With r2SCAN+D3(BJ)-ATM, we obtain for TaSiN$_{2}$ (#156) a basal-plane resistivity scaling figure of merit (ρ$_{0λ}$) of 8.807 10⁻¹⁶ Ω m² and a ρλ along the c-axis of 50.03 10⁻¹⁶ Ω m².

With DFT-LDA, we obtain for beta-Sn (I41/amd) a basal-plane resistivity scaling figure of merit (ρ$_{0λ}$) of 7.766 10⁻¹⁶ Ω m² and a ρλ along the c-axis of 9.283 10⁻¹⁶ Ω m².

With r²SCAN, we obtain for RhAg (#156) a basal-plane resistivity scaling figure of merit (ρ$_{0λ}$) of 7.147 10⁻¹⁶ Ω m² and a ρλ along the c-axis of 14.02 10⁻¹⁶ Ω m².

With GGA-PBEsol, we obtain for TaIrNiAl (P4mm) a basal-plane resistivity scaling figure of merit (ρ$_{0λ}$) of 8.025 10⁻¹⁶ Ω m², a ρλ along the c-axis of 14.49 10⁻¹⁶ Ω m², a Hill-averaged Poisson ratio of 0.291, a longitudinal sound speed in the polycrystalline material of 5.247 km s⁻¹, a shear sound speed (polycrystalline) of 2.848 km s⁻¹ and an elastic-constant Debye temperature T$_{D}$ of 395.5 K.

With r²SCAN, we obtain for hcp Mg (P63/mmc) a basal-plane resistivity scaling figure of merit (ρ$_{0λ}$) of 11.01 10⁻¹⁶ Ω m², a ρλ along the c-axis of 9.636 10⁻¹⁶ Ω m², a Hill-averaged Poisson ratio of 0.257, a longitudinal sound speed in the polycrystalline material of 6.274 km s⁻¹, a shear sound speed (polycrystalline) of 3.587 km s⁻¹ and an elastic-constant Debye temperature T$_{D}$ of 419.8 K. As measured, it has a Poisson's ratio of 0.28 (hcp, 298 K), a longitudinal speed of sound of 5.77 km/s (polycrystal, 295 K), a transverse speed of sound of 3050 m/s (mean value) and a Debye temperature of 396 K (calorimetric, low-temperature specific heat).

Calculations on delta′-NbN (P63/mmc) with GGA-PBE yield a basal-plane resistivity scaling figure of merit (ρ$_{0λ}$) of 25.83 10⁻¹⁶ Ω m² and a ρλ along the c-axis of 17.61 10⁻¹⁶ Ω m².

With GGA-PBEsol, we obtain for hexagonal close-packed Lu (uniaxially strained by -2% along [0001]) a basal-plane resistivity scaling figure of merit (ρ$_{0λ}$) of 13.54 10⁻¹⁶ Ω m², a ρλ along the c-axis of 5.688 10⁻¹⁶ Ω m², a strain-induced change in total energy of 3.342 meV/atom and a uniaxial stress σ (positive in tension) of -1.988 GPa.

Calculations on ZnPt (#187) with GGA-PBEsol yield a basal-plane resistivity scaling figure of merit (ρ$_{0λ}$) of 7.542 10⁻¹⁶ Ω m² and a ρλ along the c-axis of 7.090 10⁻¹⁶ Ω m².

With r²SCAN, we obtain for CoRuAl$_{2}$ (#123) (superlattice with a 1 + 1 repeat) a basal-plane resistivity scaling figure of merit (ρ$_{0λ}$) of 9.305 10⁻¹⁶ Ω m², a ρλ along the c-axis of 13.91 10⁻¹⁶ Ω m², a Hill-averaged Poisson ratio of 0.244, a longitudinal sound speed in the polycrystalline material of 7.212 km s⁻¹, a shear sound speed (polycrystalline) of 4.196 km s⁻¹ and an elastic-constant Debye temperature T$_{D}$ of 599.6 K.

Calculations on MoSiC$_{2}$ (#160) with r²SCAN yield a basal-plane resistivity scaling figure of merit (ρ$_{0λ}$) of 15.40 10⁻¹⁶ Ω m² and a ρλ along the c-axis of 55.62 10⁻¹⁶ Ω m².

Calculations on RuIr (#123) with PW91 yield a basal-plane resistivity scaling figure of merit (ρ$_{0λ}$) of 3.833 10⁻¹⁶ Ω m² and a ρλ along the c-axis of 4.052 10⁻¹⁶ Ω m².

With DFT-LDA, we obtain for bct In a basal-plane resistivity scaling figure of merit (ρ$_{0λ}$) of 6.482 10⁻¹⁶ Ω m² and a ρλ along the c-axis of 7.350 10⁻¹⁶ Ω m².

With r²SCAN, we obtain for CsCl-type AgCd (uniaxially strained by +2.4% along [111]) a basal-plane resistivity scaling figure of merit (ρ$_{0λ}$) of 9.073 10⁻¹⁶ Ω m², a ρλ along the c-axis of 8.914 10⁻¹⁶ Ω m² and a uniaxial stress σ (positive in tension) of 1.790 GPa.

Calculations on hexagonal Ag2O (P-3m1) with r²SCAN yield a basal-plane resistivity scaling figure of merit (ρ$_{0λ}$) of 11.27 10⁻¹⁶ Ω m² and a ρλ along the c-axis of 11.38 10⁻¹⁶ Ω m².

With optB88-vdW, we obtain for Ti (P6/mmm) (-1.5% biaxial strain in the (0001) plane) a basal-plane resistivity scaling figure of merit (ρ$_{0λ}$) of 11.68 10⁻¹⁶ Ω m², a ρλ along the c-axis of 13.53 10⁻¹⁶ Ω m², a strain-induced change in total energy of 6.265 meV/atom and an avg. in-plane stress (+ = tension) of -3.967 GPa.

Calculations on ZrNbCN (#156) (at the lattice parameters of VNbCN) with GGA-PBEsol yield a basal-plane resistivity scaling figure of merit (ρ$_{0λ}$) of 19.33 10⁻¹⁶ Ω m² and a ρλ along the c-axis of 11.59 10⁻¹⁶ Ω m².

With r²SCAN, we obtain for TiRhCoAl (#99) a basal-plane resistivity scaling figure of merit (ρ$_{0λ}$) of 10.81 10⁻¹⁶ Ω m² and a ρλ along the c-axis of 43.58 10⁻¹⁶ Ω m².

With GGA-PBE, we obtain for NiSi$_{2}$ (#225) (ε = -2.25% along [001], all other strain components zero) a basal-plane resistivity scaling figure of merit (ρ$_{0λ}$) of 12.53 10⁻¹⁶ Ω m², a ρλ along the c-axis of 13.56 10⁻¹⁶ Ω m², a strain-induced change in total energy of 3.759 meV/atom and a uniaxial stress σ (positive in tension) of -4.053 GPa.

With r²SCAN, we obtain for AlB2-type YB$_{2}$ (pressurized to 6 GPa) a basal-plane resistivity scaling figure of merit (ρ$_{0λ}$) of 10.80 10⁻¹⁶ Ω m² and a ρλ along the c-axis of 14.88 10⁻¹⁶ Ω m².

Calculations on TiAl (P-6m2) with GGA-PBE yield a basal-plane resistivity scaling figure of merit (ρ$_{0λ}$) of 6.794 10⁻¹⁶ Ω m² and a ρλ along the c-axis of 11.93 10⁻¹⁶ Ω m².

Calculations on L10 PdAg with rVV10 yield a basal-plane resistivity scaling figure of merit (ρ$_{0λ}$) of 8.942 10⁻¹⁶ Ω m² and a ρλ along the c-axis of 12.96 10⁻¹⁶ Ω m².

With GGA-PBEsol, we obtain for hcp Li (#194) (uniaxially strained by +1.5% along [0001]) a basal-plane resistivity scaling figure of merit (ρ$_{0λ}$) of 9.295 10⁻¹⁶ Ω m² and a ρλ along the c-axis of 10.35 10⁻¹⁶ Ω m².

With AM05, we obtain for hcp Y a basal-plane resistivity scaling figure of merit (ρ$_{0λ}$) of 14.64 10⁻¹⁶ Ω m² and a ρλ along the c-axis of 6.310 10⁻¹⁶ Ω m².

With r²SCAN, we obtain for WMoSi (#160) a basal-plane resistivity scaling figure of merit (ρ$_{0λ}$) of 5.861 10⁻¹⁶ Ω m² and a ρλ along the c-axis of 5.617 10⁻¹⁶ Ω m².